Simulation summary

strontium zirconium tantalum oxide (Sr2ZrTaO6) in P4/mmm, No. 123 | SevenNet-0 (machine-learned potential) | volume 14.1 Å³/atom
Ag3In intermetallic in P-3m1, No. 164, biaxial ε∥ = +1.2%, (0001) plane | r2SCAN | strain normal to the (0001) plane -0.952 %
Pb2GeS3 in P3m1, No. 156 | MACE-MPA-0 (machine-learned potential) | lowest optical phonon at the zone centre (negative if imaginary) -104.7 cm⁻¹
B3PAs2 in Imm2, No. 44, biaxial ε∥ = +1.6%, (100) plane | r2SCAN | longest distance from As to its first shell of neighbours 2.107 Å | strain normal to the (100) plane -0.366 %
Zn4SSeTe2 in P3m1, No. 156 | PBE | mean electron effective mass 0.09 m_e
magnesium tin phosphide (MgSnP2) in R3m, No. 160 | r2SCAN | volume 25.0 Å³/atom
lead hafnium titanium oxide (Pb2HfTiO6) in I4/m, No. 87 | PBE | computed smallest direct gap 2.374 eV
Cs2Ge2Br3I3 in Cm, No. 8, biaxial ε∥ = -3.6%, (001) plane | PET-OMat-S (machine-learned potential) | energy relative to the unstrained cell 8.215 meV/atom | mean in-plane stress, positive in tension -0.911 GPa
CsCl-type ZrCu, [110] axis strained uniaxially by +0.8% | PBE | density of states within about 0.2 eV of the Fermi level 1.278 states/eV per atom | mean Fermi velocity 3.020 10⁵ m/s | spin polarisation near the Fermi level -8.23 % | largest spin moment on one atom 0.170 μB | energy relative to the unstrained cell 0.289 meV/atom | uniaxial stress, positive in tension 0.668 GPa
GeSi3 in Cmcm, No. 63, [001] axis strained uniaxially by +4.5% | PBEsol (remark: doubtful: the gap is so narrow that the bands may be crossed or inverted) | computed smallest direct gap 0.048 eV
cesium yttrium mercury selenide (CsYHgSe3) in Cmcm, No. 63, biaxial ε∥ = +2%, (001) plane | HSE06@PBE | computed band gap 2.27 eV; vs measured: unstrained CsYHgSe3 (orthorhombic, Cmcm): band gap = 2.54 eV (single crystal, (001) face, measured on (001) crystal face)
lead iron titanium oxide (PbFe2TiO6) in R3, No. 146 | PBEsol | lattice constant a 5.256 Å | lattice constant c 14.03 Å | density 6.867 g/cm³ | mean distance to the nearest neighbour 1.982 Å
Zn2SSe in P3m1, No. 156, biaxial ε∥ = -2.4%, (0001) plane | PBEsol | strain normal to the (0001) plane 1.578 %
MgZnGa4O8 in F-43m, +2.4% biaxial strain in the (110) plane | LDA | hole mass (harmonic mean over directions) 1.899 m_e
cadmium zinc gallium oxide (CdZnGa4O8) in F-43m, No. 216, (110)-plane biaxial strain: -3.6%, cell clamped out of plane | PBE | computed band gap 2.38 eV
Ti2V2WMo in C2/m | SevenNet-0 (machine-learned potential) | shear modulus (Hill average) 30.02 GPa | Young's modulus (Hill average) 84.98 GPa
InBAlN3 in P21 | PET-OMat-S+D3(BJ) (machine-learned potential) | lowest optical phonon at the zone centre (negative if imaginary) 141.4 cm⁻¹
CuPbPF in P4/mmm, No. 123 | PBEsol (remark: without LO-TO splitting) | highest zone-center phonon frequency 375 cm-1
Fe13Mn3 intermetallic in P4/mmm, No. 123, biaxial ε∥ = -1.5%, (001) plane | PBEsol | computed band gap 0.00 eV
SiGe in P3m1, at 2 GPa | MACE-MPA-0 (machine-learned potential) | volume 21.3 Å³/atom
Hf2SeS in Imm2, No. 44 | r2SCAN | density 10.71 g/cm³ | mean distance to the nearest neighbour 2.643 Å | lattice constant a 3.448 Å | lattice constant b 7.045 Å | lattice constant c 5.976 Å | mean distance from the Hf site to its 6 nearest neighbours 2.659 Å
gallium antimonide | LDA (remark: without LO-TO splitting) | highest zone-center phonon frequency 230 cm-1; vs measured: highest zone-centre phonon = 226 cm⁻¹ (by Raman scattering, on a bulk sample)
rock-salt SnSb in Fm-3m, +1% uniaxial strain along [111] | PBE | energy relative to the unstrained cell 0.243 meV/atom
NbCd3 in Pm-3m | PBE | elastic constant C44 61.95 GPa | Poisson's ratio (Hill average) 0.284 | longitudinal speed of sound in a polycrystal 4.222 km/s | transverse speed of sound in a polycrystal 2.318 km/s | elastic Debye temperature 283.2 K
Mo3WS3Te5 in Cm, No. 8, +1.2% [010]/[001] shear strain | optB88-vdW | computed band gap 0.48 eV
BiSbS3, nanosheet | MACE-MPA-0 (machine-learned potential) | lowest optical phonon at the zone centre (negative if imaginary) 43.65 cm⁻¹
AuGaSe2 in P3m1 | PBEsol | volume 25.1 Å³/atom
LuIn2Ga intermetallic in P4/mmm, No. 123, [100] axis strained uniaxially by +1.6% | PBE+D3(BJ) (remark: doubtful) | energy relative to the unstrained cell 0.975 meV/atom
MgB in P63/mmc | PBEsol | volume 13.1 Å³/atom
gallium telluride, nanosheet | PBE0@PBE | computed smallest direct gap 2.970 eV
Fe3CoPtNi intermetallic in P4mm, No. 99 | LDA | net magnetic moment 1.84 μB/atom
sodium lead manganese fluoride (NaPbMnF6) in P321, No. 150 | PBE+U | largest spin moment on one atom 3.850 μB